DFT results

At the HSE06 level, a sheet of CdCl2 shows a calculated smallest valence-to-conduction band gap at the same k-point of 5.292 eV.

At the HSEsol level, a two-dimensional structure of BiSbS3 shows a calculated smallest valence-to-conduction band gap at the same k-point of 1.417 eV.

According to HSE06@PBE, Zr2N2O [P1, triclinic] has a calculated smallest valence-to-conduction band gap at the same k-point of 3.280 eV.

According to HSE06@PBE, 4H-ZnS ((0001) plane strained biaxially by +1.2%) has a calculated smallest valence-to-conduction band gap at the same k-point of 3.085 eV. Experiment gives unstrained ZnS (4H, P63mc) a band gap of 3.85 eV.

According to GW (G0W0 from PBEsol), cubic CdS [F-43m, cubic] has a calculated smallest valence-to-conduction band gap at the same k-point of 1.885 eV. Experimentally, it has a band gap of 2.42 eV (sphalerite, 298 K).

At the PBE level, K8LiAlP4 [C2/m] (+1.5% biaxial strain in the (010) plane) (remark: doubtful: the gap is so narrow that the bands may be crossed or inverted) shows a calculated smallest valence-to-conduction band gap at the same k-point of 0.016 eV.

According to HSE06@PBE, AgNbO3 [Cmcm, orthorhombic] has a calculated smallest valence-to-conduction band gap at the same k-point of 2.904 eV. In the lab, AgNbO3 (Pbcm) shows an optical gap of 2.8 eV (roughly, at an unstated temperature, by optical absorption, on a polycrystal).

At the HSE06@PBE level, TeMoO6 [P4/mbm, tetragonal] shows a calculated smallest valence-to-conduction band gap at the same k-point of 2.127 eV.

According to HSE06, rock-salt BaO has a calculated smallest valence-to-conduction band gap at the same k-point of 3.364 eV. Experiment gives it a smallest direct gap of 3.98 eV (NaCl type, single crystal, 2 K, direct gap at X point).

At the HSE06 level, Y2O2Te [I4/mmm, tetragonal] shows a calculated smallest valence-to-conduction band gap at the same k-point of 3.113 eV.

According to HSE06, YSc2InN4 [I4/mmm, tetragonal] has a calculated smallest valence-to-conduction band gap at the same k-point of 1.779 eV.

At the HSE06 level, WSeTe [P-6m2, hexagonal] shows a calculated smallest valence-to-conduction band gap at the same k-point of 1.085 eV.

At the HSE06 level, Bi2S3 [Pnma, orthorhombic] (+2% [010] uniaxial strain) shows a calculated smallest valence-to-conduction band gap at the same k-point of 1.798 eV. As measured, Bi2S3 (Pnma) has a smallest direct gap of 1.7 eV (electrodeposited film).

According to HSE06@PBE, BiGaO3 [R-3, rhombohedral] has a calculated smallest valence-to-conduction band gap at the same k-point of 4.233 eV.

At the LDA level, Sn2OF2 [C2/m, monoclinic] ((100) plane strained biaxially by +0.8%) (remark: doubtful: the cell may not be fully relaxed) shows a calculated smallest valence-to-conduction band gap at the same k-point of 2.554 eV.

According to PBE+D3, SnZnO2 [P4mm] (at 1 GPa) has a calculated smallest valence-to-conduction band gap at the same k-point of 1.008 eV.

According to vdW-DF, BaCaYSbO6 [F-43m] has a calculated smallest valence-to-conduction band gap at the same k-point of 3.626 eV.

At the GW (G0W0 from PBE) level, Ag2YInTe4 [I-4, tetragonal] shows a calculated smallest valence-to-conduction band gap at the same k-point of 1.799 eV.

According to HSE06, K2TaNbS6 [R3m, rhombohedral] (at a pressure of 4 GPa) has a calculated smallest valence-to-conduction band gap at the same k-point of 0.863 eV.

At the PBE level, SnGeSi2O8 [Imm2] shows a calculated smallest valence-to-conduction band gap at the same k-point of 2.046 eV.

At the HSE06 level, TiZrS4 [P3m1, trigonal] (+0.75% [11-20] uniaxial strain) shows a calculated smallest valence-to-conduction band gap at the same k-point of 1.134 eV.

According to PBE, theta-Al2O3 (+1% [010] uniaxial strain) has a calculated smallest valence-to-conduction band gap at the same k-point of 4.665 eV. Measurements on unstrained Al2O3 (sapphire, R-3c) find a band gap of 9.0 eV.

According to r2SCAN+D3(BJ), SrTiO3 [P63/mmc] (+2.4% biaxial strain in the (0001) plane) has a calculated smallest valence-to-conduction band gap at the same k-point of 2.109 eV. As measured, unstrained SrTiO3 (Pm-3m) has a smallest direct gap of 3.85 eV (spectroscopic ellipsometry at room temperature).

At the r2SCAN level, Sr2HfSnO6 [Fm-3m, cubic] shows a calculated smallest valence-to-conduction band gap at the same k-point of 4.849 eV.